How well do first-principles methods describe SrAl4O7 (C2/c)?

Volume
- calculated, r²SCAN: 13.09 Å³/atom
- calculated, r²SCAN0: 12.89 Å³/atom
- calculated, rigid-ion Morse (force field): 12.53 Å³/atom
- calculated, PBEsol: 13.09 Å³/atom
- calculated, r²SCAN+rVV10: 12.99 Å³/atom
- calculated, SCAN+rVV10: 12.98 Å³/atom
- calculated, SevenNet-0 (machine-learned potential): 13.49 Å³/atom
- calculated, HSE06: 13.1 Å³/atom
- calculated, CHGNet 0.3.0+D3(BJ) (machine-learned potential): 13.19 Å³/atom
- calculated, CHGNet 0.3.0 (machine-learned potential): 13.5 Å³/atom
- experiment: 13.03 Å³/atom (diffraction)